First-principles data

formula & symmetry & system & measured & functional & remark & result \\
\hline
TaV$_{2}$ & I4/mmm & - & - & r2SCAN & - & resistivity from phonons at 300 K (in the basal plane) 30.69 μΩ cm; resistivity from phonons at 300 K (along c) 60.31 μΩ cm; electron-phonon coupling constant λ 1.251; electrons' mean free path at 300 K 1.656 nm \\
LuNbS4 & C2/c, monoclinic & - & - & r2SCAN & - & lowest optical phonon at the zone centre (negative if imaginary) 73.15 cm⁻¹ \\
AlB2N2P & I-4m2 & - & - & PBEsol & doubtful & mean electronic relative permittivity 7.477; long-wavelength refractive index (mean over directions) 2.734 \\
Ga$_{3}$AlN$_{2}$Sb$_{2}$ & Cmm2 & - & - & HSE06 & - & formation energy 0.00 eV/atom \\
Sr$_{4}$AsI$_{5}$ & C2/m & - & - & PET-OMat-S (machine-learned potential) & - & shear modulus (Hill average) 8.94 GPa; Young's modulus (Hill average) 21.99 GPa; Poisson's ratio (Hill average) 0.230; longitudinal speed of sound in a polycrystal 2.512 km/s; transverse speed of sound in a polycrystal 1.488 km/s; elastic Debye temperature 139.4 K \\
Ga$_{2}$S$_{2}$Te & I4$_{1}$md & +3% strain along [100], no Poisson relaxation & - & WC & - & energy relative to the unstrained cell 3.538 meV/atom; uniaxial stress, positive in tension 1.628 GPa \\
AgCuF$_{6}$ & P312 & - & - & PBEsol & without LO-TO splitting & highest zone-center phonon 501 cm-1 \\
Ti$_{2}$V$_{3}$C$_{4}$ & C2/m & P = 12 GPa & - & r2SCAN & without LO-TO splitting & highest zone-center phonon 785 cm-1 \\
Ga & R$\bar{3}$m & - & Ga (Cmce): highest zone-centre phonon 246 cm⁻¹ (Raman scattering) & HSE06 & without LO-TO splitting & highest zone-center phonon 280 cm-1 \\
Mg2CdZn2O5 & Imm2 & - & - & PBEsol & - & bulk modulus 126 GPa \\
BeCuInSe$_{3}$ & Cm & constrained to the BeCuGaSe$_{3}$ lattice & - & r2SCAN+D4 & - & computed band gap 0.97 eV \\
Pb$_{2}$ZnS$_{3}$ & Cmcm & - & - & HSE06 & - & computed band gap 1.22 eV \\
V3Mo2 & I4/mmm & on the lattice of Ti3Mo2 & - & HSE12+SOC & - & density of states within about 0.2 eV of the Fermi level 0.845 states/eV per atom \\
LiYSe$_{2}$ & P4/mmm & - & - & HSE06 & - & computed band gap 0.96 eV \\
NiCuAg3 & Cm & at 16 GPa & - & AM05 & - & density of states within about 0.2 eV of the Fermi level 0.388 states/eV per atom \\
Al$_{2}$CO & P$\bar{4}$m2 & - & - & r2SCAN & - & formation energy -1.47 eV/atom \\
Au$_{5}$Sn & R32 & +1.5% [0001] uniaxial strain & - & WC & - & density of states within about 0.2 eV of the Fermi level 0.276 states/eV per atom \\
CrB$_{3}$ & R$\bar{3}$m & - & - & PET-OMat-S (machine-learned potential) & - & lowest optical phonon at the zone centre (negative if imaginary) 278.3 cm⁻¹ \\
Hf$_{3}$C$_{2}$F & P$\bar{3}$m1 & - & - & PBEsol & - & density of states within about 0.2 eV of the Fermi level 0.333 states/eV per atom; shear modulus (Hill average) 59.34 GPa; Young's modulus (Hill average) 157.8 GPa; elastic constant C11 323.1 GPa; elastic constant C12 131.1 GPa; elastic constant C13 93.84 GPa \\
MoPt2Al & P4/mmm & - & - & WC & - & density of states within about 0.2 eV of the Fermi level 0.765 states/eV per atom; mean Fermi velocity 4.124 10⁵ m/s \\
SrAgLiSi2 & I-4m2 & - & - & LDA & - & volume 18.8 Å³/atom \\
CaTaIr$_{2}$Al & I$\bar{4}$m2 & - & - & r2SCAN & - & volume 19.2 Å³/atom \\
PbFCl-type GdOCl & - & - & - & DD-RSH-CAM & - & largest spin moment on one atom 6.947 μB \\
HfPt$_{2}$Zn & P4/mmm & - & - & HSE06 & - & density of states within about 0.2 eV of the Fermi level 0.293 states/eV per atom \\